compound	space group	expt.	functional	result
CaScIrO6	P21	-	r²SCAN+rVV10	magnetic moment 0.00 μB/atom
NaLuCr2O8	I-4	-	r2SCAN	shear modulus μ 47 GPa; Young's modulus E 121 GPa
Li2FeAlO4	Pmn21	-	r2SCAN	cell volume per atom 10.4 Å³ per atom
TiGeTeSe2	Pnma	-	r²SCAN+D4	cell volume per atom 25.7 Å³ per atom
HgAu2Ti4N3	R-3m	-	r2SCAN	theoretical density 10.53 g/cm^3; E_coh 5.32 eV/atom; density of states at the Fermi level 0.399 per eV per atom
manganosite (MnO)	-	volume 10.98 Å³/atom (diffraction)	HSE06	cell volume per atom 10.8 Å³ per atom
Ag2CdSnTe4	I-42m	-	r²SCAN+rVV10	ΔH_f -0.22 eV/atom
Li2SO4·H2O	P2_1	density 2.06 g/cm³ (given as specific gravity)	r²SCAN+rVV10	theoretical density 2.15 g/cm^3; energy above the convex hull of competing phases -6 meV atom⁻¹; E_coh 4.30 eV/atom